- GaNbC2 in P63mc, +3% biaxial strain in the (11-20) plane: WC energy relative to the unstrained cell 18.00 meV/atom, mean in-plane stress, positive in tension 7.229 GPa
- rhombohedral CdPO₃ in R3, uniaxially strained by +2.4% along [0001]: mBJ calculated band gap 2.79 eV
- tetragonal Mg₃SSe₂ in I4̄m2: revPBE+D3(BJ) mean electron effective mass 0.22 electron masses
- novgorodovaite (CaCH₂O₃Cl), (001)-plane biaxial strain: +2%: PET-MAD-S 1.6 (machine-learned potential) energy relative to the unstrained cell 3.753 meV/atom, mean in-plane stress, positive in tension 2.482 GPa
- orthorhombic Zr₂SrBaO₆ in Amm2: GGA-PBE calculated band gap 3.25 eV
- tetragonal Be₂HgSeTe₂ in I4̄m2: PET-OMAD-S (machine-learned potential) (remark: without LO-TO splitting) highest zone-center phonon frequency 502 cm⁻¹
- tetragonal potassium tetrachloropalladate in P4/mmm: r2SCAN meta-GGA (remark: doubtful) hole mass (harmonic mean over directions) 2.688 m_e
- trigonal AuCuBr₂ in P3m1: PBE+D3(BJ) calculated band gap 0.00 eV
- tetragonal In₂LiAgPt₄ in P4/mmm: PET-OMat-S (machine-learned potential) elastic constant C44 59.71 GPa
- tetragonal copper magnesium tin sulfide in I4̄, (001)-plane biaxial strain: +3%: GGA-PBE volume 21.6 Å³ per atom
- tetragonal MoReO₆ in P4/mmm, (001)-plane biaxial strain: +1%: r2SCAN meta-GGA calculated band gap 0.00 eV
- 1T-niobium ditelluride in P3̄m1: PBE+D3(BJ) lattice constant a 3.634 Å, lattice constant c 6.585 Å, density 7.675 g/cm³, mean distance to the nearest neighbour 2.789 Å, shortest distance from Nb to its first shell of neighbours 2.789 Å, longest distance from Nb to its first shell of neighbours 2.789 Å [experiment: NbTe2 (P-3m1): a = 3.66 Å (nanostructure); NbTe2 (hexagonal): density = 7.6 g/cm³ (298 K)]
- orthorhombic VWZr₂O₈ in Cmmm: DFT-LDA calculated band gap 0.00 eV
- cubic BiLiPd₂ in Fm3̄m: GGA-PBEsol formation energy -0.43 eV per atom
- Ge2Au2Te5 in P-3m1: rev-vdW-DF2 bulk modulus 62 GPa
- monoclinic AlSc₂N₃ in C2/m, C2/m configuration, 39% heteroatomic pairs: PET-OMAD-S+D3(BJ) (machine-learned potential) formation energy -1.91 eV per atom